Q: What does PET-OMat-S (machine-learned potential) give for tetragonal KLiTe in No. 129 (+1% uniaxial strain parallel to [001])?
A: The atomic volume is 30.6 A^3/atom.
In experiments on unstrained KLiTe (P4/nmm), the volume is 30.12 Å³/atom (diffraction).

Q: What does GGA-PBEsol give for tetragonal NaMgAs in No. 129 ((001) biaxial strain, ε = +2%)?
A: The atomic volume is 23.3 A^3/atom.
As measured, unstrained NaMgAs (P4/nmm) has a volume of 23.26 Å³/atom (diffraction).

Q: What does GGA-PBEsol give for 2H-AgGaO2?
A: The atomic volume is 11.9 A^3/atom.
In the lab, AgGaO2 (Pna21) shows a volume of 13.59 Å³/atom (293 K, diffraction).

Q: What does SevenNet-l3i5 (machine-learned potential) give for rhombohedral WMoC in No. 160?
A: The atomic volume is 12.8 A^3/atom.

Q: What does PET-OMAD-S+D3(BJ) (machine-learned potential) give for tetragonal Zn2SSe in No. 115 ((001) biaxial strain, ε = -2%)?
A: The atomic volume is 19.8 A^3/atom.

Q: What does PET-OMAD-S (machine-learned potential) give for hexagonal WC?
A: The atomic volume is 10.3 A^3/atom.
In experiments on it, the volume is 10.38 Å³/atom (diffraction).

Q: What does MACE-MPA-0 (machine-learned potential) give for wurtzite BeO in P63mc (-1% biaxial strain in the (0001) plane)?
A: The atomic volume is 7.0 A^3/atom.
Measurements on unstrained BeO (P63mc) find a volume of 6.90 Å³/atom (diffraction).

Q: What does WC give for rock-salt ZrN?
A: The atomic volume is 11.9 A^3/atom.
Measurements on it find a volume of 11.99 Å³/atom (diffraction).

Q: What does GGA-PBEsol give for chalcopyrite ZnSnAs2 in No. 122?
A: The atomic volume is 25.1 A^3/atom.
As measured, it has a volume of 25.04 Å³/atom (diffraction).

Q: What does GGA-PBEsol give for hexagonal Ru3Rh in No. 187?
A: The atomic volume is 13.4 A^3/atom.

Task: estimate the BLYP result for zinc-blende SiGe in F-43m.
Answer: atomic volume 23.0 A^3/atom

Q: What does GGA-PBEsol give for stishovite (SiO2) in P42/mnm (at 7.5 GPa)?
A: The atomic volume is 7.7 A^3/atom.
As measured, SiO2 (P42/mnm) at ambient pressure has a volume of 7.75 Å³/atom (diffraction).